Computed values

| formula | symmetry | case | theory | remark | result | measured |
|---|---|---|---|---|---|---|
| UAs | P6_3/mmc | - | PBEsol+SOC | - | magnetic moment 1.18 μB per atom | - |
| UPb | P4/mmm | - | PBEsol+SOC | - | magnetic moment 1.31 μB per atom | - |
| Co2Ca2O5 | P4/mmm | - | HSE06 | not the ground state; doubtful | volume 11.4 Å³ per atom | Co2Ca2O5 (Pbcm): volume 11.94 Å³/atom (100 K, diffraction) |
| AlInY3N5 | R3m | - | PBEsol | - | volume 12.7 Å³ per atom | - |
| Co2Pt | Fd-3m | AFM ↑↑↓↓ | PBEsol | doubtful | energy relative to the parallel start 225.2 meV per Co atom | - |
| NiCo3Ir | Imm2 | - | HSE06 | - | density of states within about 0.4 eV of the Fermi level 0.409 states/eV per atom; largest spin moment on one atom 2.152 μB | - |
| BiPbAu6 | Pmm2 | - | HSE06 | - | density of states within about 0.2 eV of the Fermi level 0.260 states/eV per atom; shear modulus (Hill average) 15.39 GPa; Young's modulus (Hill average) 43.58 GPa; Poisson's ratio (Hill average) 0.415; longitudinal speed of sound in a polycrystal 2.592 km/s; transverse speed of sound in a polycrystal 0.986 km/s | - |
| F | R-3m | pressure: 6 GPa | r²SCAN+D3(BJ) | doubtful: two programs disagree under rVV10 | electron effective mass 1.20 electron masses | - |
| InAgAuCu | F-43m | - | PBEsol | - | density of states within about 0.2 eV of the Fermi level 0.262 states/eV per atom; mean Fermi velocity 13.36 10⁵ m/s | - |
| CoMoAs2 | P63/mmc | - | HSE06 | without LO-TO splitting | highest zone-center phonon 295 cm⁻¹ | - |
| chalcopyrite GaAgTe2 | - | - | HSE06 | - | calculated band gap 1.19 eV | band gap 1.32 eV (chalcopyrite, 300 K) |
| Sn2TiIn3N2 | P3m1 | - | r2SCAN | - | formation energy -0.15 eV per atom | - |
| Cd2Ge2PAs3 | C2 | - | PBEsol | - | formation energy -0.05 eV per atom | - |
| Ba4AsTe2I | I4/mmm | on the lattice of Ba4SbTe2I | evGW@r²SCAN | - | calculated smallest direct gap 2.131 eV | - |
| ordered ScP0.5As0.5 | P6_3/mmc | - | PBEsol | - | elastic constant C33 184.8 GPa; elastic constant C44 81.20 GPa; Poisson's ratio (Hill average) 0.241; longitudinal speed of sound in a polycrystal 6.517 km/s; transverse speed of sound in a polycrystal 3.807 km/s; elastic Debye temperature 469.3 K | - |
| ZnCoIrTa | F-43m | - | LDA | - | density of states within about 0.2 eV of the Fermi level 0.699 states/eV per atom; mean Fermi velocity 2.893 10⁵ m/s; spin polarisation near the Fermi level -7.22 %; largest spin moment on one atom 0.544 μB | - |